When MgTa2O6 (P42/mnm) is measured, the optical gap is 4.28 eV (at an unstated temperature, from the absorption edge in transmission, on a single crystal). Calculations on the (001) facet of magnesium tantalate (MgTa2O6) in P4_2/mnm (18.5 Å film) with HSE06@PBE yield a calculated direct band gap of 4.714 eV.
With HSE06@PBE, we obtain for the (110) surface of HfSiO4 in F-43m (5.8 Å film) a calculated direct band gap of 2.702 eV.
Calculations on the (100) surface of Zn5S4Se in Imm2 (5.7 Å film) with PBE0@PBE yield a calculated direct band gap of 4.205 eV.
As measured, Ge0.8Si0.2 (hexagonal (lonsdaleite, 2H) random alloy, P63/mmc) has a band gap of 0.57 eV (nanostructure, 4 K, photoluminescence). With HSE06@PBE, we obtain for the ordered Ge0.8Si0.2 (100) surface in C2/m (17.4 Å film, hydrogen-capped) a calculated direct band gap of 1.419 eV.